Calculated properties

According to DFT-PBEsol, ilmenite KO₃Sb has a calculated bandgap energy of 2.82 eV.
According to DFT-PBEsol, WRuCuAl₅ intermetallic in P4/mmm, #123 has a calculated bandgap energy of 0.00 eV.
According to PBE+D3(BJ), hexagonal Na3Sb in P63/mmc has a calculated bandgap energy of 0.58 eV. Measurements on it find a band gap of 1.1 eV (hexagonal, Na3As type, n-type).
According to HSE06@PBE, antifluorite Li2S in Fm-3m has a calculated bandgap energy of 4.32 eV.
According to DFT (LDA), half-Heusler ZrPtGe in F-43m (on the lattice of TiPtGe) has a calculated bandgap energy of 1.48 eV.
According to r²SCAN+rVV10, RuCu₂Al intermetallic in Fm3̄m, #225 has a calculated bandgap energy of 0.00 eV.
At the DFT-HSE06 level, tetragonal OPd in P4₂/mmc, #131 shows a calculated bandgap energy of 0.93 eV. In the lab, OPd (P42/mmc) shows a band gap of 1.0 eV.
At the PBEsol0 level, rubidium lithium sulfide (RbLiS) in P4/nmm, #129 shows a calculated bandgap energy of 4.62 eV.
According to GW (G0W0 from PBEsol), cooperite (PtS) has a calculated bandgap energy of 1.20 eV. Experimentally, PtS (P42/mmc) has a band gap of 0.64 eV (thermal gap).
According to PBE0@PBE, B3 BeS has a calculated bandgap energy of 4.72 eV. In the lab, it shows a band gap of 5.5 eV.
At the DFT-r2SCAN level, scandium yttrium aluminum nitride (ScYAl₂N₄) in R3m, #160 shows a calculated bandgap energy of 0.68 eV.
According to WC, rock-salt ScAs in Fm-3m (+2.4% biaxial strain in the (001) plane) has a calculated bandgap energy of 0.00 eV. Measurements on unstrained ScAs (Fm-3m) find a band gap of 0 eV (metallic, no gap).